Relaxed structures from a DFT study of Ag on Ga's site in ZnInGaO4 (R3m); ordered model, neutral

They can include metastable forms, forms that only their symmetry keeps from distorting, and reference structures, such as a clean host or a free molecule. Many lattices were held, and may come from another functional.

A supercell with the defect (1 Ag, 8 Ga, 9 In, 36 O and 9 Zn atoms), relaxed in r2SCAN:
63
Lattice="-4.9757 -8.6182 0 -9.9514 0 0 3.3171 -3.8303 -8.603" pbc="T T T"
Zn -3.316 -9.638 -8.58
Zn -5.03 -6.669 -8.579
Zn -1.606 -6.671 -8.574
O -5.012 -10.541 -8.065
O -1.621 -10.542 -8.073
O -6.661 -7.685 -8.065
O -3.323 -7.663 -8.083
O 0.029 -7.69 -8.073
O -4.966 -4.749 -8.073
O -1.671 -4.746 -8.073
O -8.289 -10.53 -8.047
O 1.662 -4.784 -8.048
O -1.49 -6.605 -6.159
Ga -11.583 -10.563 -6.072
Ga -5 -10.562 -6.076
Ga -8.295 -10.534 -6.074
O -3.312 -9.786 -6.147
O -9.948 -9.583 -6.085
O -6.641 -9.58 -6.072
Ga -9.92 -7.672 -6.08
Ga -6.67 -7.667 -6.076
Ag -3.331 -7.67 -6.088
O -8.296 -6.7 -6.088
O -5.152 -6.595 -6.148
Ga -8.292 -4.788 -6.071
Ga -4.987 -4.75 -6.073
Ga -1.653 -4.755 -6.08
O -6.638 -3.833 -6.09
O -3.322 -3.824 -6.086
O 0.001 -3.836 -6.088
O -9.946 -7.677 -4.116
O -6.638 -7.664 -4.109
O -3.328 -7.67 -4.113
O -8.287 -4.784 -4.113
O -4.974 -4.774 -4.099
O -1.67 -4.775 -4.115
O -6.622 -1.921 -4.098
O -3.325 -1.92 -4.114
O -0.005 -1.917 -4.108
In -6.637 -9.577 -3.053
In -11.588 -6.69 -3.065
In -13.268 -9.605 -3.033
In -9.95 -9.578 -3.034
In -8.293 -6.704 -3.046
In -5 -6.688 -3.034
In -9.952 -3.83 -3.046
In -6.631 -3.829 -3.021
In -3.319 -3.827 -3.034
O -11.626 -8.6 -2.007
O -8.286 -8.619 -1.986
O -4.965 -8.612 -2
O -3.309 -5.768 -2.008
O -9.947 -5.743 -1.997
O -6.642 -5.742 -1.956
O -8.292 -2.882 -1.955
O -1.656 -2.866 -1.986
O -4.973 -2.871 -1.948
Zn -11.613 -8.598 -0.034
Zn -8.288 -8.617 -0.018
Zn -4.975 -8.616 -0.025
Zn -3.303 -5.755 -0.035
Zn -9.961 -5.749 -0.028
Zn -1.657 -2.867 -0.018

A supercell with the defect (1 Ag, 24 Ga, 25 In, 100 O and 25 Zn atoms), relaxed in r2SCAN:
175
Lattice="-8.2929 -4.7879 8.603 0 9.5758 8.603 -8.2929 4.7879 -8.603" pbc="T T T"
Ga -9.947 3.833 -6.059
Ga -6.64 3.833 -6.059
O -8.293 4.788 -6.081
Ga -8.293 6.697 -6.059
O -9.942 3.836 -4.099
O -6.644 3.836 -4.099
O -8.293 6.691 -4.099
In -13.271 1.914 -3.05
In -9.951 1.918 -3.029
In -6.636 1.918 -3.029
In -3.315 1.914 -3.05
In -11.607 4.787 -3.03
In -8.293 4.788 -3.002
In -4.979 4.787 -3.029
In -9.95 7.658 -3.03
In -6.637 7.658 -3.029
In -8.293 10.536 -3.05
O -11.618 2.868 -1.986
O -4.969 2.868 -1.986
O -8.293 8.627 -1.986
O -8.293 2.869 -1.943
O -9.955 5.747 -1.943
O -6.631 5.747 -1.943
Zn -8.293 2.797 0.038
Zn -11.637 2.857 -0.018
Zn -4.949 2.857 -0.018
Zn -10.017 5.783 0.037
Zn -6.57 5.783 0.038
Zn -8.293 8.649 -0.019
O -10.001 1.887 0.536
O -6.586 1.887 0.536
O -11.659 4.759 0.536
O -8.294 4.788 0.52
O -4.928 4.76 0.536
O -9.952 7.717 0.536
O -6.635 7.717 0.536
O -13.29 1.903 0.562
O -3.296 1.903 0.562
O -8.293 10.558 0.562
O -8.293 2.655 2.43
O -10.14 5.854 2.43
O -6.447 5.854 2.43
Ga -11.623 -0.969 2.531
Ga -8.293 -0.963 2.524
Ga -4.963 -0.969 2.531
O -13.275 -0.006 2.524
O -9.967 -0.034 2.513
O -6.62 -0.034 2.513
O -3.311 -0.006 2.524
Ga -13.284 1.906 2.534
Ga -9.986 1.872 2.521
Ga -6.601 1.872 2.521
Ga -3.303 1.907 2.534
O -14.936 2.87 2.524
O -11.628 2.862 2.52
O -4.958 2.862 2.52
O -1.651 2.87 2.524
Ga -14.943 4.782 2.531
Ga -11.664 4.78 2.521
Ag -8.294 4.787 2.515
Ga -4.922 4.78 2.521
Ga -1.643 4.782 2.531
O -13.306 5.749 2.513
O -3.281 5.749 2.513
Ga -13.273 7.663 2.524
Ga -9.972 7.711 2.521
Ga -6.615 7.711 2.521
Ga -3.313 7.663 2.524
O -11.632 8.648 2.513
O -8.293 8.639 2.52
O -4.954 8.648 2.513
Ga -11.614 10.55 2.531
Ga -4.973 10.55 2.531
Ga -8.293 10.55 2.534
O -9.954 11.499 2.524
O -6.633 11.499 2.524
O -11.619 -0.96 4.487
O -8.293 -0.96 4.479
O -4.967 -0.96 4.487
O -13.282 1.907 4.493
O -9.961 1.912 4.484
O -6.625 1.912 4.484
O -3.304 1.907 4.493
O -14.933 4.781 4.487
O -11.618 4.781 4.484
O -8.293 4.787 4.495
O -4.969 4.781 4.484
O -1.653 4.781 4.487
O -13.271 7.661 4.479
O -9.95 7.67 4.484
O -6.637 7.67 4.484
O -3.316 7.661 4.478
O -11.607 10.542 4.487
O -8.293 10.549 4.493
O -4.979 10.542 4.487
In -11.613 2.871 5.549
In -4.973 2.871 5.549
In -8.293 8.622 5.549
In -8.293 -2.875 5.555
In -9.956 -0.008 5.55
In -6.631 -0.008 5.55
In -8.293 2.844 5.56
In -13.277 5.745 5.55
In -3.309 5.746 5.55
In -9.977 5.76 5.56
In -6.61 5.76 5.56
In -14.929 8.619 5.555
In -11.615 8.625 5.55
In -4.972 8.625 5.55
In -1.657 8.619 5.555
O -9.95 -1.919 6.618
O -6.637 -1.918 6.618
O -8.293 0.945 6.617
O -11.603 0.961 6.617
O -4.983 0.961 6.617
O -13.262 3.834 6.617
O -9.939 3.838 6.606
O -6.648 3.838 6.606
O -3.324 3.834 6.617
O -14.929 6.706 6.618
O -11.621 6.709 6.617
O -8.293 6.688 6.606
O -4.966 6.709 6.617
O -1.657 6.706 6.618
O -13.273 9.575 6.618
O -9.952 9.568 6.617
O -6.634 9.568 6.617
O -3.314 9.575 6.618
Zn -9.942 -1.922 8.591
Zn -6.644 -1.922 8.591
Zn -11.585 0.957 8.587
Zn -8.293 0.954 8.59
Zn -5.001 0.957 8.587
Zn -9.949 3.832 8.584
Zn -6.637 3.832 8.584
Zn -13.256 3.852 8.587
Zn -3.33 3.852 8.587
Zn -14.928 6.714 8.591
Zn -11.614 6.705 8.59
Zn -8.293 6.7 8.584
Zn -4.973 6.705 8.59
Zn -1.658 6.714 8.591
Zn -13.279 9.571 8.591
Zn -9.965 9.553 8.587
Zn -6.622 9.553 8.587
Zn -3.307 9.571 8.591
O -8.293 -2.879 9.168
O -9.938 -0.011 9.159
O -6.648 -0.011 9.159
O -11.608 2.874 9.153
O -8.293 2.87 9.151
O -4.979 2.874 9.153
O -9.954 5.746 9.151
O -6.633 5.746 9.151
O -13.271 5.762 9.159
O -3.315 5.762 9.159
O -14.932 8.621 9.168
O -11.626 8.611 9.159
O -8.293 8.615 9.153
O -4.96 8.611 9.159
O -1.654 8.621 9.168
O -8.293 0.963 11.119
Ga -8.293 2.875 11.127
O -9.948 3.832 11.108
O -6.638 3.832 11.108
Ga -9.949 5.744 11.127
Ga -6.637 5.744 11.127
O -11.605 6.7 11.119
O -8.293 6.699 11.108
O -4.981 6.7 11.119
O -8.293 2.875 13.082
O -9.949 5.744 13.082
O -6.637 5.744 13.082
O -8.293 4.788 15.224
Zn -8.293 4.788 17.199

A supercell with the defect (1 Ag, 8 Ga, 9 In, 36 O and 9 Zn atoms), relaxed in HSE06:
63
Lattice="-4.9688 -8.6062 0 -9.9376 0 0 3.3125 -3.825 -8.6122" pbc="T T T"
Zn -3.312 -9.628 -8.598
Zn -5.025 -6.66 -8.597
Zn -1.603 -6.662 -8.592
O -5 -10.525 -8.063
O -1.624 -10.526 -8.072
O -6.647 -7.672 -8.063
O -3.32 -7.654 -8.058
O 0.023 -7.678 -8.071
O -4.96 -4.748 -8.072
O -1.67 -4.745 -8.071
O -8.279 -10.516 -8.046
O 1.661 -4.777 -8.047
Ga -11.57 -10.548 -6.074
Ga -8.284 -10.52 -6.074
Ga -4.99 -10.547 -6.076
O -3.308 -9.765 -6.125
O -9.936 -9.57 -6.083
O -6.631 -9.567 -6.072
Ga -9.909 -7.66 -6.08
Ga -6.659 -7.655 -6.076
Ag -3.326 -7.66 -6.091
O -8.285 -6.693 -6.088
O -5.139 -6.59 -6.127
O -1.494 -6.6 -6.134
Ga -8.281 -4.782 -6.072
Ga -1.65 -4.752 -6.08
Ga -4.981 -4.747 -6.074
O -6.628 -3.828 -6.087
O -3.318 -3.821 -6.083
O -0.001 -3.83 -6.088
O -9.93 -7.666 -4.112
O -6.632 -7.655 -4.106
O -3.323 -7.659 -4.135
O -8.277 -4.779 -4.114
O -4.968 -4.767 -4.098
O -1.667 -4.766 -4.112
O -6.612 -1.92 -4.097
O -3.32 -1.917 -4.113
O -0.008 -1.917 -4.106
In -6.628 -9.565 -3.057
In -11.572 -6.681 -3.075
In -8.282 -6.695 -3.05
In -13.25 -9.592 -3.046
In -9.936 -9.566 -3.041
In -4.993 -6.679 -3.047
In -9.939 -3.825 -3.05
In -6.623 -3.824 -3.032
In -3.314 -3.822 -3.041
O -11.613 -8.587 -2.023
O -8.276 -8.608 -1.995
O -4.954 -8.598 -2.016
O -3.305 -5.763 -2.023
O -9.934 -5.736 -2.007
O -6.632 -5.733 -1.971
O -8.28 -2.878 -1.97
O -4.967 -2.868 -1.962
O -1.655 -2.863 -1.994
Zn -11.598 -8.587 -0.04
Zn -8.279 -8.606 -0.019
Zn -4.966 -8.604 -0.031
Zn -9.947 -5.741 -0.029
Zn -3.299 -5.748 -0.04
Zn -1.656 -2.865 -0.019

A supercell with the defect (1 Ag, 8 Ga, 9 In, 36 O and 9 Zn atoms), relaxed in PBEsol:
63
Lattice="-4.9748 -8.6167 0 -9.9497 0 0 3.3166 -3.8296 -8.5971" pbc="T T T"
Zn -3.316 -9.633 -8.569
Zn -5.026 -6.671 -8.568
Zn -1.611 -6.673 -8.565
O -5.011 -10.54 -8.06
O -1.622 -10.542 -8.068
O -6.661 -7.684 -8.06
O -3.323 -7.663 -8.07
O 0.029 -7.688 -8.068
O -4.967 -4.749 -8.069
O -1.67 -4.745 -8.069
O -8.288 -10.528 -8.041
O 1.661 -4.784 -8.042
O -5.143 -6.6 -6.151
O -1.499 -6.609 -6.164
Ga -11.584 -10.561 -6.066
Ga -4.997 -10.559 -6.07
Ga -8.294 -10.533 -6.068
O -3.312 -9.776 -6.148
O -9.948 -9.582 -6.081
O -6.64 -9.579 -6.065
Ga -9.921 -7.67 -6.074
Ga -6.667 -7.665 -6.07
Ag -3.33 -7.67 -6.076
O -8.296 -6.7 -6.081
Ga -8.291 -4.788 -6.064
Ga -4.986 -4.753 -6.066
Ga -1.653 -4.757 -6.074
O -6.637 -3.834 -6.083
O -3.322 -3.825 -6.081
O 0.001 -3.836 -6.081
O -9.947 -7.675 -4.109
O -6.636 -7.661 -4.102
O -3.327 -7.669 -4.106
O -8.286 -4.784 -4.106
O -4.974 -4.777 -4.092
O -1.67 -4.777 -4.109
O -6.623 -1.921 -4.092
O -3.326 -1.921 -4.107
O -0.003 -1.917 -4.101
In -6.636 -9.576 -3.051
In -11.587 -6.69 -3.057
In -13.266 -9.603 -3.025
In -9.949 -9.578 -3.028
In -8.291 -6.703 -3.041
In -4.998 -6.688 -3.026
In -9.951 -3.83 -3.04
In -6.631 -3.829 -3.016
In -3.319 -3.828 -3.028
O -11.624 -8.599 -2.001
O -8.285 -8.618 -1.984
O -4.966 -8.612 -1.996
O -3.309 -5.767 -2.001
O -9.945 -5.742 -1.992
O -6.641 -5.741 -1.951
O -1.656 -2.866 -1.983
O -8.291 -2.882 -1.95
O -4.973 -2.871 -1.944
Zn -11.611 -8.598 -0.03
Zn -8.287 -8.616 -0.018
Zn -4.975 -8.616 -0.023
Zn -3.303 -5.754 -0.03
Zn -9.959 -5.748 -0.025
Zn -1.657 -2.866 -0.018
